Calculated properties

- Ta<sub>3</sub>Ti<sub>3</sub>N<sub>7</sub> (R3): PBEsol E<sub>form</sub> -1.54 eV/atom
- 3R-molybdenum sulfide selenide (R3m): vdW-DF-cx E<sub>form</sub> -0.83 eV/atom
- NbTiCrO<sub>6</sub> (P312): r²SCANh E<sub>form</sub> -2.92 eV/atom
- In<sub>14</sub>LaAs (P4/mmm): r²SCAN+rVV10 E<sub>form</sub> -0.20 eV/atom
- Sb<sub>4</sub>TeS<sub>5</sub> (Pmn2<sub>1</sub>): r²SCAN+D4 E<sub>form</sub> -0.26 eV/atom
- Be<sub>2</sub>Si<sub>2</sub>C<sub>3</sub> (P4<sub>2</sub>/nmc): r2SCAN E<sub>form</sub> -0.16 eV/atom
- MgSb2As2Te6I2 (C2221), no spin: r2SCAN E<sub>form</sub> -0.28 eV/atom
- Hf<sub>3</sub>GeN (Cmcm): r2SCAN E<sub>form</sub> -1.22 eV/atom
- AgNa<sub>2</sub>PS<sub>4</sub> (I-42m): r2SCAN E<sub>form</sub> -0.76 eV/atom
- HfO<sub>2</sub> (hafnium oxide) (Pbca): r2SCAN E<sub>form</sub> -3.76 eV/atom; vs measured: HfO2 (monoclinic, P21/c): formation enthalpy = -1145 kJ/mol
- In<sub>4</sub>CoCu<sub>11</sub>S<sub>16</sub> (P-4): r²SCAN+rVV10 E<sub>form</sub> -0.48 eV/atom
- YNa<sub>2</sub>S<sub>2</sub> (P-3m1): r2SCAN E<sub>form</sub> -1.69 eV/atom
- Sc2Cu3Al5 (Cmc21): PBEsol E<sub>form</sub> -0.41 eV/atom
- OsPaSb (F-43m): r2SCAN E<sub>form</sub> -0.44 eV/atom
- Al<sub>2</sub>Au<sub>2</sub>Y (P4/nmm): r2SCAN E<sub>form</sub> -0.79 eV/atom
- Pd<sub>5</sub>Fe<sub>3</sub> (Cmmm): r2SCAN E<sub>form</sub> -0.13 eV/atom
- SnGe2O6 (P321): r2SCAN E<sub>form</sub> -1.82 eV/atom
- CoCaO<sub>3</sub> (Pnma): r2SCAN E<sub>form</sub> -1.96 eV/atom
- ZnCd<sub>3</sub>Mg<sub>4</sub>Te<sub>8</sub> (P-4): r²SCAN+rVV10 E<sub>form</sub> -0.77 eV/atom
- In<sub>2</sub>ZnGeN<sub>4</sub> (Pmn2<sub>1</sub>): r²SCAN+rVV10 E<sub>form</sub> -0.25 eV/atom
- YOF (Pbca): r2SCAN E<sub>form</sub> -4.20 eV/atom; vs measured: YOF (R-3m): formation enthalpy = -1235 kJ/mol, or -4.266 eV/atom (powder, 298 K, oxide melt drop solution calorimetry)
- FeCsF<sub>6</sub> (Cmmm): r²SCAN+U E<sub>form</sub> -2.27 eV/atom
- CuBiO<sub>2</sub> (P2<sub>1</sub>/m): r2SCAN E<sub>form</sub> -0.97 eV/atom
- ScVIr2Sb2 (I-42d): r2SCAN E<sub>form</sub> -0.81 eV/atom
- NaGeTaO<sub>5</sub> (C2/c): r²SCAN+rVV10 E<sub>form</sub> -2.54 eV/atom
- Cd<sub>4</sub>Mg<sub>7</sub>Ag<sub>2</sub>I<sub>18</sub>Br<sub>6</sub> (P312): r²SCAN+rVV10 E<sub>form</sub> -1.03 eV/atom
- ThMn2Ge2 (I4/mmm): r2SCAN E<sub>form</sub> -0.60 eV/atom
- GaIn (P4/mmm): PBEsol E<sub>form</sub> 0.04 eV/atom
- La<sub>2</sub>SrB<sub>15</sub>H<sub>2</sub> (I4/mmm): r2SCAN E<sub>form</sub> -0.59 eV/atom
- Cs5NiO2(O2)2 (P1): r²SCAN+U E<sub>form</sub> -1.20 eV/atom
- AuPd<sub>2</sub>Ba<sub>2</sub> (Cmcm): r2SCAN E<sub>form</sub> -0.65 eV/atom
- BaS<sub>2</sub> (barium disulfide) (Cmce): rev-vdW-DF2 E<sub>form</sub> -1.49 eV/atom